DFT results

With PBEsol, we obtain for NiIr (R-3m) (on the lattice of NiCu) a nearest-neighbor distance averaged over all atoms of 2.473 Å and a mean Ir-site bond distance (CN = 12) of 2.479 Å. With PET-OMat-S (machine-learned potential), we obtain for ordered Mo0.5W0.5N (Pmm2, no. 25) a lowest zone-centre optic mode frequency (negative when imaginary) of 123.9 1/cm. Calculations on VTaS5 (I4mm, no. 107) (0.5 GPa) with PBEsol yield an atomic volume of 30.7 A^3/atom. Calculations on Zr2TiHfO8 (P-42m, no. 111) (-1.5% [001] uniaxial strain) with PBEsol yield a computed minimum direct energy gap of 3.441 eV. Measurements on LiF (Fm-3m) find a static permittivity of 9.01 (tabulated). With LDA, we obtain for LiF (Fm-3m) a static dielectric constant κ of 7.8. As measured, Ag2Te (P21/c) has a volume of 22.56 Å³/atom (297 K, diffraction). With PET-OMat-S (machine-learned potential), we obtain for β-Ag2Te (P21/c, no. 14) an atomic volume of 23.5 A^3/atom. Calculations on Ce2SbBi (R-3m) with PBEsol yield a magnetic moment of 0.40 μB/atom. Calculations on Co2MoVP4 (P-6m2) with LDA yield an atomic volume of 12.4 A^3/atom. With PBEsol, we obtain for AlScLa2O6 (I4/m, no. 87) (4 GPa) an atomic volume of 11.6 A^3/atom. Calculations on Cd3Y (Fm-3m, no. 225) (2 GPa) with optB88-vdW (remark: without LO-TO splitting) yield a top zone-centre optical mode of 155 1/cm. With r2SCAN, we obtain for wurtzite AlSb (P63mc) a second-order elastic constant C33 of 119.2 GPa and a second-order elastic constant C44 of 25.74 GPa. Calculations on ScLiBa2O4 (P4/mmm, no. 123) with PBE yield a computed energy gap of 1.90 eV. With PBEsol, we obtain for SrHF (F-43m, no. 216) (-0.75% biaxial strain parallel to (001)) an atomic volume of 15.9 A^3/atom. With PBEsol, we obtain for Co3Cu3Cd2N2 (P-4m2) (+0.8% biaxial strain in the (001) plane) an electronic DOS in a window of about ±0.2 eV centered on the Fermi energy of 0.432 states/eV per atom, a spin polarization near EF of -15.77 %, a maximum spin magnetic moment on a single atom of 0.893 Bohr magnetons, a strain energy of 1.358 meV/atom and a direction-averaged in-plane stress σip (positive for tension) of 2.423 GPa. Calculations on InSe (I4/mcm, no. 140) with r2SCAN yield a lowest zone-centre optic mode frequency (negative when imaginary) of -39.22 1/cm. When PbTlI3 (Cmcm) is measured, the volume is 40.81 Å³/atom (diffraction). Calculations on PbTlI3 (Pm-3m, no. 221) with PBE yield an atomic volume of 51.0 A^3/atom.